DFT results

According to r2SCAN, EuHgPb in P63mc has a volume of 29.2 Å^3/atom.
According to PBE, triclinic IrLi₃O₄ in #2 has a volume of 9.0 Å^3/atom.
At the r2SCAN+rVV10 level, tetragonal AgRb₂Se₂ in #139 shows a volume of 31.2 Å^3/atom.
According to r2SCAN, orthorhombic NpCuSrN₃ in #63 has a volume of 14.5 Å^3/atom.
According to r2SCAN+U, orthorhombic Mn₂Mg₅O₈ in #71 has a volume of 10.1 Å^3/atom.
At the r2SCAN level, tetragonal SrLi₂Ge₂ in #139 shows a volume of 21.9 Å^3/atom.
In experiments on BaTe (Fm-3m), the volume is 42.62 Å³/atom (diffraction). At the PBE level, BaTe in P63/mmc shows a volume of 44.4 Å^3/atom.
According to r2SCAN+rVV10, orthorhombic Y₄P₃ in #65 has a volume of 25.1 Å^3/atom.
According to r2SCAN, orthorhombic InCo₄Se₄ in #65 has a volume of 22.0 Å^3/atom.
At the r2SCAN level, hexagonal Ga₃CuRuLa in #187 shows a volume of 17.6 Å^3/atom.
At the r2SCAN level, hexagonal MgLa₅ in #189 shows a volume of 34.8 Å^3/atom.
According to r2SCAN+U, orthorhombic ReCoO₄ in #65 has a volume of 10.8 Å^3/atom.
Measurements on FeO (R-3m) find a volume of 10.04 Å³/atom (12 K, diffraction). According to r2SCAN, triclinic iron(II) oxide (FeO) in #2 has a volume of 9.6 Å^3/atom.
At the HSE06 level, rhombohedral MnNi₄O₅ in #166 shows a volume of 9.4 Å^3/atom.
According to r2SCAN, YMnPt in P4/nmm has a volume of 20.2 Å^3/atom.
At the PBE level, monoclinic HgCs₂Te₂ in #12 shows a volume of 58.3 Å^3/atom.
According to r2SCAN, ilmenite-type NiMnO3 in R-3 has a volume of 9.3 Å^3/atom.
Experimentally, Y2WO6 (P212121) has a volume of 13.01 Å³/atom (diffraction). At the r2SCAN level, monoclinic yttrium oxytungstate (Y₂WO₆) in #8 shows a volume of 11.9 Å^3/atom.
According to HSE06, triclinic Cu₄SiAs₃P₅ in #2 has a volume of 17.6 Å^3/atom.
According to r2SCAN, orthorhombic V₅O₁₂ in #44 has a volume of 11.6 Å^3/atom.
At the r2SCAN level, cubic TlCs₂SbCl₆ in #225 shows a volume of 36.2 Å^3/atom.
According to r2SCAN+U, TiVO3 in R3c has a volume of 10.4 Å^3/atom.
According to r2SCAN+D4, Si2NCl7 in P1 has a volume of 29.1 Å^3/atom.
According to r2SCAN+U, orthorhombic Ti₆MnTeO₁₆ in #35 has a volume of 10.8 Å^3/atom.